Calculated properties

Crystal & Symmetry & System & Method & Remark & Highest-frequency Γ mode without LO–TO splitting [cm^-1] & experimental value \\
\hline
FePd & P$\bar{6}$m2 & - & EAM (force field) & without LO-TO splitting & 240 & - \\
Rh$_3$Th & Pm$\bar{3}$m & - & DFT-LDA & without LO-TO splitting & 184 & - \\
half-Heusler BiCoHf & F$\bar{4}$3m & - & GGA-PBEsol & without LO-TO splitting & 224 & - \\
BiSbTe$_3$ & C2 & - & PET-MAD-S 1.6 (machine-learned potential) & doubtful: it relaxed to a cell whose proportions differ from the given one's by over 8%; without LO-TO splitting & 167 & BiSbTe3 (alloy, R-3m): highest zone-centre phonon 155.5 cm⁻¹ (Raman) \\
ThOs2B2 & Fddd & +0.5% biaxial strain in the (010) plane & r²SCAN & without LO-TO splitting & 791 & - \\
CdSiNSb & P3m1 & - & MACE-MPA-0 (machine-learned potential) & without LO-TO splitting & 784 & - \\
SiSn & R$\bar{3}$m & - & SevenNet-0 (machine-learned potential) & without LO-TO splitting & 405 & - \\
Al$_2$PdAg & Fm$\bar{3}$m & - & revPBE & without LO-TO splitting & 239 & - \\
BiSb$_5$Te$_6$ & P3m1 & - & PET-OMAD-S+D3(BJ) (machine-learned potential) & without LO-TO splitting & 171 & - \\
Al2AsSb & P3m1 & - & MACE-MPA-0 (machine-learned potential) & without LO-TO splitting & 334 & - \\
OsK$_2$Cl$_5$Br & I4mm & - & SevenNet-l3i5 (machine-learned potential) & without LO-TO splitting & 315 & - \\
AlScN$_2$ & Pna2$_1$ & -2.25% (100) biaxial strain, out-of-plane dimension fixed & GGA-PBEsol & without LO-TO splitting & 777 & - \\